{"formula": "CdAlPSe", "sg": "R3m", "xc": "r²SCAN", "total magnetic moment per atom [μB/atom]": 0.0}
{"formula": "BaBiO6SbSr", "sg": "R3", "xc": "r2SCAN+rVV10", "average volume per atom [Å^3/atom]": 15}
{"formula": "Au(SO3)Cl", "sg": "P-1", "xc": "r2SCAN+rVV10", "heat of formation [eV per atom]": -0.7}
{"formula": "AgCd2GaTe4 (silver cadmium gallium telluride)", "sg": "I-42m", "xc": "r2SCAN+rVV10", "area fraction of {001} facets in the Wulff shape [%]": 3.8}
{"formula": "AgGaSeTe", "sg": "Cc", "case": "carriers: holes", "xc": "HSE06 with spin-orbit coupling where it matters, averaged at 300 K, over all directions", "average effective mass of holes with the HSE06 hybrid functional [m0]": 0.40}
{"formula": "Zr5Al3N", "sg": "P63/mcm", "xc": "r²SCAN", "shear modulus G [GPa]": 77, "Young's modulus [GPa]": 190}
{"formula": "Ba5O2P2", "sg": "Ima2", "xc": "HSE06", "theoretical Eg^dir [eV]": 1.94}
{"formula": "eta-CCo2W4", "xc": "r²SCAN", "volumetric mass density [g cm⁻³]": 16.13, "decomposition energy (negative if stable) [meV atom⁻¹]": 50, "cohesive energy of the solid [eV per atom]": 6.99, "DOS(EF) [per eV per atom]": 0.42}
{"formula": "BaPd5Sb2", "sg": "Immm", "xc": "r²SCAN", "volumetric mass density [g cm⁻³]": 9.04, "decomposition energy (negative if stable) [meV atom⁻¹]": 67, "cohesive energy of the solid [eV per atom]": 4.02, "DOS(EF) [per eV per atom]": 0.48}
{"formula": "TaNb6Au", "sg": "Pm-3", "case": "(111) surface", "xc": "r²SCAN", "electron work function [eV]": 3.8}
{"formula": "baddeleyite (zirconium dioxide)", "case": "molybdenum-for-zirconium substitution", "xc": "r2SCAN, against HSE06's band edges", "depth of the donor charge transition level from the CBM [eV]": 2.40, "acceptor charge transition level referenced to the VBM [eV]": 4.66, "depth of the defect's deepest level from the nearer band edge [eV]": 2.40}
{"formula": "chalcopyrite ZnSnP2", "sg": "I-42d", "xc": "DD-RSH-CAM with spin-orbit coupling", "theoretical difference between the lowest direct and fundamental band gaps (E_dir − Eg) in DD-RSH-CAM [eV]": 0.00}
{"formula": "C3Na3O9Y", "sg": "Ama2", "xc": "r2SCAN+rVV10", "energy of the self-trapped hole level above the valence band maximum [eV]": 2.76, "self-trapping energy EST of a hole [eV]": 1.13}
{"formula": "(101) intermetallic Ac2Ir surface", "sg": "Pnma", "xc": "r²SCAN", "electron work function [eV]": 2.6}
{"formula": "intermetallic FeIr5", "sg": "Cmmm", "xc": "revTPSS", "average volume per atom [Å^3/atom]": 14}
{"formula": "ordered V3Ge0.5Si0.5", "sg": "Pm-3", "case": "non-spin-polarized", "xc": "r²SCAN", "average volume per atom [Å^3/atom]": 13}
{"formula": "(111) intermetallic TiPt2Cu surface", "sg": "P4/mmm", "xc": "the study of adsorption in HSE06 (starting from r2SCAN's structures)", "Ead of H using HSE06 [eV]": -0.57, "energy of adsorption of CO from the Heyd–Scuseria–Ernzerhof (HSE06) functional [eV]": -1.179, "HSE06 adsorption energy difference E_ads(H) − E_ads(CO) [eV]": 0.61}
{"formula": "Ni32B23S", "sg": "Pm", "case": "no spin", "xc": "r²SCAN", "volumetric mass density [g cm⁻³]": 7.67, "cohesive energy of the solid [eV per atom]": 5.52, "DOS(EF) [per eV per atom]": 0.408}
{"formula": "LaI2F", "sg": "P63/mmc", "xc": "an estimate of Ce³⁺'s light (PBEsol ΔSCF and a learned potential's force constants, scaled to measurement)", "est. Ce(III) 5d-to-4f transition energy in emission [eV]": 3.56}
{"formula": "Li3MnO3 (lithium manganese oxide)", "sg": "P4_2/mnm", "case": "neutral lithium vacancy", "xc": "r²SCAN", "total magnetic moment change ΔM upon vacancy formation [μ_B]": 1}
{"formula": "Sr3Ga2O6", "sg": "I4/mmm", "xc": "HISS", "theoretical electronic band gap at the HISS level [eV]": 3.72, "theoretical HISS minimum direct gap minus fundamental gap [eV]": 0.70}
{"formula": "(0001) ilmenite-type manganese(II) titanate surface", "case": "sites: 1", "xc": "RPA, on RPBE's structures", "adsorption energy ΔE_ads of H at the random-phase approximation (RPA) level [eV]": 1.65}
{"formula": "(110) Ga4Sb2SnTe surface", "sg": "I-42m", "xc": "r2SCAN+rVV10", "semi-local DFT electron affinity (EA) [eV]": 3.95, "semi-local DFT ionization potential (IP) [eV]": 4.61}
{"formula": "laurite (ruthenium disulphide)", "xc": "HSE06 with spin-orbit coupling where it matters, at 300 K", "HSE06 hole DOS mass [m0]": 9.22}
{"formula": "CsNb6Te8 (cesium niobium telluride)", "sg": "P-3", "xc": "r2SCAN+rVV10", "heat of formation [eV per atom]": -0.6}
{"formula": "Lu3AlO6 (lutetium aluminum oxide)", "sg": "Cmc2_1", "xc": "HSE06", "theoretical electronic band gap [eV]": 5.8}
{"formula": "Ba2CaO6Te", "sg": "Fm-3m", "xc": "HSE06", "theoretical electronic band gap [eV]": 5.3}
{"formula": "Y16BiMo15O48 (yttrium bismuth molybdenum oxide)", "sg": "P-1", "xc": "r2SCAN+U", "heat of formation [eV per atom]": -2.9}
{"formula": "Hf8Ti15OsO48 (hafnium titanium osmium oxide)", "sg": "P1", "xc": "HSE06", "theoretical electronic band gap [eV]": 2.0}
{"formula": "C2LaNaO6", "sg": "Pmc2_1", "xc": "HSE06", "theoretical Eg^dir [eV]": 6.72, "theoretical electronic band gap Eg with SOC included [eV]": 6.64}
{"formula": "CuMg31O32 (copper magnesium oxide)", "sg": "P4/mmm", "xc": "r2SCAN0", "remark": "the magnetic order is undecided", "total magnetic moment per atom [μB/atom]": 0.0}
{"formula": "Bi7SnRu16O48 (bismuth tin ruthenium oxide)", "sg": "Cm", "xc": "r²SCAN", "volumetric mass density [g cm⁻³]": 7.33, "decomposition energy (negative if stable) [meV atom⁻¹]": 47, "cohesive energy of the solid [eV per atom]": 4.73}